First-principles data

HSE12s run on Hf4Mg2CN (space group #164) finished: DOS within ~0.2 eV of E_F = 0.399 states/eV per atom
PBEsol run on Al2VHf (space group #139) finished: DOS within ~0.2 eV of E_F = 0.603 states/eV per atom, mean Fermi speed = 3.964 10⁵ m/s, Voigt–Reuss–Hill shear modulus = 61.81 GPa, isotropic Young's modulus in the Voigt–Reuss–Hill (VRH) scheme = 160.2 GPa, C11 = 170.1 GPa, C12 = 132.8 GPa
r2SCAN run on HfSc2N2 (space group #71) finished: DOS within ~0.2 eV of E_F = 0.476 states/eV per atom
r2SCAN-L run on NiAs-type AlAs (space group #194), +2.4% biaxial strain in the (0001) plane, other dimensions held finished: DOS within ~0.2 eV of E_F = 0.164 states/eV per atom, mean Fermi speed = 7.114 10⁵ m/s, strain energy = 12.20 meV atom⁻¹, ⟨σ_∥⟩ (tension positive) = 4.514 GPa
WC run on Ag3Ca2 (space group #71), on the lattice of Ca2Pd3 finished: DOS within ~0.2 eV of E_F = 0.514 states/eV per atom
LAK run on AlAu2Mg (space group #123) finished: DOS within ~0.2 eV of E_F = 0.241 states/eV per atom, mean Fermi speed = 13.11 10⁵ m/s
r2SCAN run on Nb3Pb (space group Cmcm) finished: DOS within ~0.2 eV of E_F = 0.758 states/eV per atom
PBEsol run on AlPt2Mg (space group #123), on the lattice of MgAu2Al finished: DOS within ~0.2 eV of E_F = 0.462 states/eV per atom, mean Fermi speed = 6.928 10⁵ m/s
PBEsol run on Fe2B (space group C2/m) finished: DOS within ~0.2 eV of E_F = 0.786 states/eV per atom, spin polarization near E_F = -16.07 %, max. atomic spin moment m_s = 1.848 μ_B; vs experiment: Fe2B (tetragonal CuAl2-type, I4/mcm): ordered moment = 1.9 μB (for Fe)
PBEsol run on CoIrMnGe (space group #216), at 9 GPa finished: DOS within ~0.2 eV of E_F = 0.264 states/eV per atom, mean Fermi speed = 5.731 10⁵ m/s, spin polarization near E_F = 93.93 %, max. atomic spin moment m_s = 3.251 μ_B
LDA run on SnNbBa2O6 (space group #123) finished: DOS within ~0.2 eV of E_F = 0.346 states/eV per atom
WC run on AuVZr (space group #129), at 2.5 GPa finished: DOS within ~0.2 eV of E_F = 1.057 states/eV per atom
PBEsol run on MoReTaP3 (space group #8) finished: DOS within ~0.2 eV of E_F = 0.407 states/eV per atom, Voigt–Reuss–Hill shear modulus = 134.4 GPa, isotropic Young's modulus in the Voigt–Reuss–Hill (VRH) scheme = 339.8 GPa, unscreened plasma energy averaged over polarisation directions = 4.385 eV, direction-averaged ρλ = 13.53 10⁻¹⁶ Ω m², ν_H = 0.264
HSEsol run on AlZnSc2 (space group #123) finished: DOS within ~0.2 eV of E_F = 0.408 states/eV per atom, mean Fermi speed = 4.560 10⁵ m/s, Voigt–Reuss–Hill shear modulus = 56.98 GPa, isotropic Young's modulus in the Voigt–Reuss–Hill (VRH) scheme = 139.8 GPa, C11 = 121.2 GPa, C12 = 63.99 GPa
r2SCAN run on TaSi (space group Pnma) finished: DOS within ~0.2 eV of E_F = 0.465 states/eV per atom
HSE06 run on CaLaPrZn (space group I4/mmm) finished: DOS within ~0.2 eV of E_F = 0.768 states/eV per atom, spin polarization near E_F = 6.19 %, max. atomic spin moment m_s = 2.080 μ_B
vdW-DF-C09 run on PtV3Hf2 (space group #166) finished: DOS within ~0.2 eV of E_F = 0.837 states/eV per atom
LDA run on Al3CuFe2 (space group #123), +0.75% uniaxial strain along [110] finished: DOS within ~0.2 eV of E_F = 0.823 states/eV per atom, spin polarization near E_F = -17.78 %, max. atomic spin moment m_s = 0.135 μ_B
TM run on HfZrBi (space group I4/mmm) finished: DOS within ~0.2 eV of E_F = 0.747 states/eV per atom
WC run on InAg2Lu (space group #225), on the lattice of ScAg2In finished: DOS within ~0.2 eV of E_F = 0.331 states/eV per atom, mean Fermi speed = 7.734 10⁵ m/s
LDA run on CoIrNb (space group #194), +1.2% uniaxial strain along [11-20] finished: DOS within ~0.2 eV of E_F = 0.761 states/eV per atom, strain energy = 2.197 meV atom⁻¹, applied uniaxial stress (σ > 0 for tension) = 4.495 GPa
HSE06 run on AlAg2Y (space group #194), on the lattice of YPd2Al finished: DOS within ~0.2 eV of E_F = 0.480 states/eV per atom
BEEF-vdW run on Sn3Pb7 (space group #12) finished: DOS within ~0.2 eV of E_F = 0.541 states/eV per atom
PBEsol run on HfTi2CN2 (space group #139) finished: DOS within ~0.2 eV of E_F = 0.368 states/eV per atom, Voigt–Reuss–Hill shear modulus = 196.4 GPa, isotropic Young's modulus in the Voigt–Reuss–Hill (VRH) scheme = 476.4 GPa, C11 = 503.2 GPa, C12 = 178.5 GPa, C13 = 120.6 GPa
r2SCAN run on Sc2SbBi (space group P63/mmc), at 1 GPa finished: DOS within ~0.2 eV of E_F = 0.186 states/eV per atom
rSCAN run on CuMoTiHf (space group #99), on the lattice of HfTiMoPd finished: DOS within ~0.2 eV of E_F = 0.911 states/eV per atom, mean Fermi speed = 3.586 10⁵ m/s
OFR2 run on B1 ScN, -3% biaxial strain in the (110) plane finished: DOS within ~0.2 eV of E_F = 0.022 states/eV per atom, strain energy = 34.09 meV atom⁻¹, ⟨σ_∥⟩ (tension positive) = -16.45 GPa
HSE06 run on HfCuSi2 (space group P4/nmm), +2.4% biaxial strain in the (001) plane, other dimensions held finished: DOS within ~0.2 eV of E_F = 0.332 states/eV per atom, strain energy = 17.91 meV atom⁻¹, ⟨σ_∥⟩ (tension positive) = 7.437 GPa
SCAN run on CuAuV4C2 (space group #187) finished: DOS within ~0.2 eV of E_F = 0.671 states/eV per atom
PBEsol+SOC run on Au2ScMgSi2 (space group #187) finished: DOS within ~0.2 eV of E_F = 0.322 states/eV per atom
LDA run on B2 AlCo, +1% biaxial strain in the (111) plane finished: DOS within ~0.2 eV of E_F = 0.484 states/eV per atom, mean Fermi speed = 3.139 10⁵ m/s, strain energy = 3.326 meV atom⁻¹, ⟨σ_∥⟩ (tension positive) = 4.568 GPa
LDA (VWN) run on Fe3SnGe2 (space group #191) finished: DOS within ~0.2 eV of E_F = 1.158 states/eV per atom, spin polarization near E_F = -54.33 %, max. atomic spin moment m_s = 1.322 μ_B